DFT results

In2S3 (R-3c) by DFT-LDA → theoretical bandgap energy 0.51 eV [expt.: In2S3 (I41/amd): band gap 2.12 eV (powder, optical characterisation)]
orthorhombic InGaS2 (Pmn2_1, No. 31) by GGA-PBEsol → average distance from Ga to its 4 nearest neighbors 2.420 Å
orthorhombic TiMoN (Imma, No. 74) by GGA-PBEsol → wavenumber of the lowest-lying optical phonon at the Brillouin zone centre (negative if imaginary) 130.6 cm^-1
W4SeTe7 (Cm) by HSE (remark: doubtful: the step to a band edge, which was taken from another method's bands, may not hold here) → theoretical width of the largest electronic gap close to EF 1.275 eV, theoretical occupied-unoccupied gap 1.275 eV
rock-salt EuO by PBE+U (remark: doubtful) → N(E) within ~0.2 eV of EF 0.132 states/eV per atom, electron spin polarization in an energy window around EF 99.78 %
trigonal MoSSe (P3m1, No. 156) by r2SCAN+rVV10 → theoretical bandgap energy 0.49 eV [expt.: MoSSe (P3m1): optical gap 1.68 eV (film, 1 layer, photoluminescence)]
rhombohedral BiI3, 2D sheet, number of layers: 1 by DFT-LDA → average electron effective mass 0.42 m₀
hexagonal Mo3CrN4 (P-6m2, No. 187) by PET-OMat-S (machine-learned potential) → compression modulus 321 GPa
orthorhombic Ga3AlP4 (Pmm2, No. 25) by HSE06@PBE → theoretical width of the largest electronic gap close to EF 2.274 eV, theoretical occupied-unoccupied gap 2.274 eV
orthorhombic FeAlF5 (Immm, No. 71), (100) surface plane, 5.4 Å thick film by RPBE → net magnetic moment μ 0.57 μ_B/atom
In4Al3GaAs4Sb4 (R3m) by PET-MAD-S 1.6 (machine-learned potential) → compression modulus 52 GPa
orthorhombic Al3NPAs (Imm2, No. 44), (010) surface plane, 5.5 Å thick film by r²SCAN → ionization potential (IP) 4.81 eV
orthorhombic Ge2N2O (Cmc2_1, No. 36) by DFT-LDA → theoretical bandgap energy 2.54 eV
CoNiF4 (Cmmm), Fe substituting for Co, 1 in 4 by DFT-LDA → N(E) within ~0.4 eV of EF 0.863 states/eV per atom, electron spin polarization in an energy window around EF -48.59 %, total magnetic moment per cell 5.571 μ_B, highest spin magnetic moment among all atomic sites 3.753 μ_B
MoS3 (Imma) by GFN1-xTB (tight binding) → N(E) within ~0.4 eV of EF 0.554 states/eV per atom
monoclinic TeSe (C2, No. 5) by PET-OMAD-S+D3(BJ) (machine-learned potential) → maximum phonon frequency at Γ (simulation cell) 187.5 cm^-1